Sc5Ag4Sn in P4/mmm was studied in OFR2, where its V/N equals 20 Å3/atom.

RbCaLuF<sub>6</sub> in P-6, #174 was studied in TM, where its V/N equals 13 Å3/atom.

Within DFT (r2SCAN), MgGaB4 in P6/mmm is found to have a V/N of 9 Å3/atom.

Within DFT-PBEsol, Ni<sub>3</sub>In<sub>2</sub>Bi in P-6m2, #187 is found to have a V/N of 18 Å3/atom.

Within DFT-PBEsol, Nd<sub>3</sub>GeN in Pm-3m, #221 is found to have a V/N of 22 Å3/atom.

Within TPSS, YbPd<sub>2</sub> in Fd-3m, #227 is found to have a V/N of 18 Å3/atom.

Within SevenNet-0 (machine-learned potential), Ti3Ru3GeSi2 in P-62m is found to have a V/N of 15 Å3/atom.

InGaS2 in P3m1 was studied in DFT (LDA), where its V/N equals 23 Å3/atom.

double perovskite Ca<sub>3</sub>WO<sub>6</sub> was studied in DFT (r2SCAN), where its V/N equals 13 Å3/atom. When it is measured, the volume is 12.91 Å³/atom (diffraction).

Pt3Al in Pm-3m (+0.8% biaxial strain in the (110) plane) was studied in LAK, where its V/N equals 15 Å3/atom.

Within DFT (r2SCAN), antiperovskite Ba<sub>3</sub>SnO (under 6 GPa) is found to have a V/N of 29 Å3/atom. Experiment gives Ba3SnO (Pm-3m) at ambient pressure a volume of 32.34 Å³/atom (diffraction).

Within DFT (r2SCAN), TaWMoN<sub>3</sub> in R3, #146 (-0.75% uniaxial deformation along [0001]) is found to have a V/N of 10 Å3/atom.